Simulation summary

Compound & Symmetry & System & Functional & Remark & Result & experimental value \\
\hline
ZrSrSe$_{3}$ & Pnma & +1% uniaxial strain along [001], other dimensions held & HSE12s & - & calculated band gap 0.89 eV & - \\
In$_{2}$RhCa & Cmcm & - & DFT-r2SCAN & - & density of states within about 0.2 eV of the Fermi level 0.490 states/eV per atom & - \\
Co3CuInBi & P3m1 & - & AM05 & - & volume 13.9 Å³/atom & - \\
AlRuMnTi & F-43m & spins up-up-down-down & mBEEF & - & calculated band gap 0.00 eV & - \\
GdLa3O & P4/mmm & - & DFT-r2SCAN & - & elastic Debye temperature 214.5 K & - \\
Ru$_{3}$Cr$_{5}$ & Cmmm & - & mTASK & doubtful & density of states within about 0.2 eV of the Fermi level 0.857 states/eV per atom; spin polarisation near the Fermi level 17.37 %; largest spin moment on one atom 3.426 μB & - \\
HfSn4Se10 & P-3m1 & -1.5% biaxial strain in the (0001) plane & r2SCAN+D3(BJ) & - & strain normal to the (0001) plane 1.077 % & - \\
cherepanovite (RhAs) & - & +1.6% uniaxial strain along [001] & DFT-r2SCAN & - & lattice constant a 5.652 Å; lattice constant b 3.593 Å; lattice constant c 6.190 Å; density 9.396 g/cm³; mean distance to the nearest neighbour 2.425 Å; shortest distance from As to its first shell of neighbours 2.425 Å & RhAs (Pnma): a = 5.65, b = 3.6, c = 6.06 Å (on the paper's own axes); unstrained RhAs (cherepanovite, Pnma): density 9.72 g/cm³ \\
C$_{6}$H$_{5}$ClN$_{2}$O$_{2}$ & Pc & at 2 GPa & DFT (LDA) & - & calculated smallest direct gap 1.427 eV & - \\
TiSSe & I212121 & - & DFT-PBEsol & - & volume 25.6 Å³/atom & - \\
Al$_{4}$GaN$_{2}$As$_{3}$ & I-4m2 & - & DFT-PBEsol & - & calculated band gap 0.93 eV & - \\
CuPtBa$_{2}$ & R3m & -2.25% biaxial strain in the (0001) plane & DFT (LDA) & - & density of states within about 0.2 eV of the Fermi level 0.987 states/eV per atom; mean Fermi velocity 2.699 10⁵ m/s; energy relative to the unstrained cell 8.962 meV/atom; mean in-plane stress, positive in tension -1.922 GPa & - \\
HfVCN & R3m & - & PET-OMAD-S (machine-learned potential) & - & formation energy -1.14 eV/atom & - \\
Ir7Sn & Fm-3m & - & GFN1-xTB (tight binding) & - & volume 14.9 Å³/atom & - \\
Ta$_{2}$O$_{5}$ & Pmma & - & DFT-HSE06 & - & calculated band gap 3.42 eV & Ta2O5 (phase not stated): band gap 4.0 eV (n-type) \\
MgAuY$_{2}$ & Fm-3m & - & DFT-r2SCAN & - & lattice constant a 7.338 Å; density 6.710 g/cm³; mean distance to the nearest neighbour 3.177 Å; shortest distance from Au to its first shell of neighbours 3.177 Å; longest distance from Au to its first shell of neighbours 3.177 Å & - \\
Al$_{4}$CoCdO$_{8}$ & F-43m & - & revTPSS & - & largest spin moment on one atom 2.580 μB & - \\
Al$_{4}$RuRh$_{2}$ & R3m & +2% biaxial strain in the (0001) plane, other dimensions held & DFT-PBEsol & doubtful: the average over energy may be far from the value at the Fermi level itself, and can even change the other way & density of states within about 0.2 eV of the Fermi level 0.695 states/eV per atom & - \\
Al$_{4}$Ni$_{2}$CoW & P4/mmm & - & DFT-PBEsol & - & volume 12.6 Å³/atom & - \\
K2Sc2Bi2S & I4/mmm & - & DFT (LDA) & - & density of states within about 0.2 eV of the Fermi level 0.244 states/eV per atom & - \\
TlNiGaF6 & P312 & - & DFT-r2SCAN & - & bulk modulus 48 GPa & - \\
SBr$_{3}$ & Cm & - & PBEsol+D3 & - & calculated band gap 1.42 eV & - \\
AgCuCs$_{4}$As$_{2}$ & C2/m & - & DFT-HSE06 & - & calculated smallest direct gap 1.732 eV & - \\
calcite-type InBO$_{3}$ & R-3c & +1% uniaxial strain along [1-100] & DFT (LDA) & - & volume 10.3 Å³/atom & unstrained InBO3 (R-3c): volume 10.36 Å³/atom (296 K, diffraction) \\
ordered Hf$_{0.25}$Zr$_{0.75}$P & P-3m1 & P-3m1 order with 20% unlike pairs & DFT-PBEsol & - & density of states within about 0.4 eV of the Fermi level 0.291 states/eV per atom; energy relative to the P3m1 order 0.028 meV/atom & - \\
CaAgAs & P63mc & - & N12-SX & - & calculated band gap 0.42 eV & - \\
Hf2MnIn & P4/mmm & - & r2SCAN+SOC & - & density of states within about 0.2 eV of the Fermi level 0.319 states/eV per atom & - \\
AlGa$_{3}$BAs$_{5}$ & R3m & on the lattice of Ga3AlBP5 & DFT-HSE06 & - & calculated smallest direct gap 0.963 eV & - \\
KHSeO$_{3}$ & P-1 & - & DFT-r2SCAN & - & calculated band gap 4.74 eV & - \\
VTlN$_{2}$ & Fd-3m & - & DFT-r2SCAN & - & shear modulus (Hill average) 28.86 GPa; Young's modulus (Hill average) 80.16 GPa; elastic constant C11 142.8 GPa; elastic constant C12 108.5 GPa; elastic constant C44 40.87 GPa & - \\
Cr2Ni2C & R-3m & - & vdW-DF2 & - & density of states within about 0.2 eV of the Fermi level 1.565 states/eV per atom & - \\
Fe & Fm-3m & +1.2% shear strain between [001] and [110] & EAM (force field) & - & energy relative to the unstrained cell 0.390 meV/atom; shear stress 0.887 GPa & - \\